Calculated properties

VZr3CN3 in Amm2
functional: DFT (PBE)
enthalpy of formation: -1.35 eV/atom

ordered Cd0.2Hg0.8S in I-4m2
functional: DFT-LDA
atomic volume: 24.7 Å³/atom

ordered Ta0.5Nb0.5B in Amm2
functional: DFT (PBEsol)
maximum first-shell bond length around tantalum: 2.557 Å

Ga2Pt3La in P6/mmm, +1% biaxial strain parallel to (0001)
functional: MACE-MPA-0 (machine-learned potential)
strain energy: 2.577 meV atom⁻¹
avg. in-plane stress (+ = tension): 2.169 GPa

GaB3N2P2 in Cm
functional: GFN1-xTB (tight binding)
average electron effective mass: 0.33 m₀

Fe4As in Pm-3m
functional: DFT-LDA
DOS near EF (about ±0.2 eV): 1.334 states/eV per atom
largest atomic spin magnetic moment: 3.163 Bohr magnetons

3R-RhCuO2
functional: optB88-vdW
reciprocal of the direction-averaged inverse hole effective mass: 2.087 m₀

Ta3HfSi4 in Pmma
functional: MACE-MPA-0 (machine-learned potential)
remark: without LO-TO splitting
highest-frequency Γ mode without LO–TO splitting: 385 cm-1

GaAg2Ba in R-3m
functional: DFT (PBEsol)
enthalpy of formation: -0.24 eV/atom

InGaAl4N6 in P3m1, +1.6% biaxial strain in the (11-20) plane
functional: DFT (PBEsol)
strain perpendicular to the (11-20) plane: -0.992 %

TiCrCN in Pmmm, shear strain of +1.5% between the [010] and [001] directions
functional: DFT-LDA
DOS near EF (about ±0.4 eV): 0.368 states/eV per atom
largest atomic spin magnetic moment: 1.841 Bohr magnetons

ZrCl4 in P2/c, biaxially strained by -3.6% in the (001) plane, cell otherwise fixed
functional: PBE+D3(BJ)
remark: without LO-TO splitting
highest-frequency Γ mode without LO–TO splitting: 402 cm-1

Sn3S4Se2 in P3m1
functional: PET-MAD-S 1.6+D3(BJ) (machine-learned potential)
atomic volume: 23.9 Å³/atom

NiCoRuSi6 in Imm2
functional: MS2
DOS near EF (about ±0.2 eV): 0.314 states/eV per atom

α-Si3N4 in P31c, -0.75% biaxial strain in the (0001) plane
functional: DFT (PBEsol)
average electron effective mass: 0.69 m₀
observed: Si3N4 (amorphous): electron mass = 0.5 m_e (film, approximate value)

ordered WS0.25Se1.75 in P3m1
functional: DFT-LDA
remark: doubtful: it includes the strain energy of another functional's geometry
enthalpy of formation: -0.65 eV/atom

Zr3MoN4 in Cmmm, at 6 GPa
functional: DFT (PBE)
DOS near EF (about ±0.2 eV): 0.310 states/eV per atom

w-BN in P63mc, +0.75% biaxial strain in the (0001) plane
functional: PET-OMAD-S (machine-learned potential)
atomic volume: 6.0 Å³/atom
observed: unstrained BN (F-43m): volume = 5.91 Å³/atom (diffraction)

Nb2TaCaO6 in Cm, constrained to the BaTaNb2O6 lattice
functional: DFT (PBE)
DOS near EF (about ±0.2 eV): 0.237 states/eV per atom

BaSrTi2O6 in P4/mmm, +1.5% shear strain between [110] and [001]
functional: rigid-ion Morse (force field)
strain energy: 1.105 meV atom⁻¹
shear component of the stress tensor: 1.897 GPa

Cd6SSe2Te3 in C2
functional: DFT (PBE)
atomic volume: 26.5 Å³/atom

hcp Ru in P63/mmc, +1.5% biaxial strain in the (10-10) plane
functional: GFN1-xTB (tight binding)
remark: without LO-TO splitting
highest-frequency Γ mode without LO–TO splitting: 159 cm-1

ordered Zn0.75Hg0.25S0.5Se0.5 in Pmm2
functional: Stillinger-Weber (force field)
atomic volume: 22.6 Å³/atom

cubic SnBaO3, +1% [001] uniaxial strain
functional: HSE06@PBE
theoretical VBM–CBM gap: 2.43 eV
observed: unstrained SnBaO3 (cubic perovskite, Pm-3m): band gap = 2.99 eV (single crystal, 297 K, indirect, optical transmission)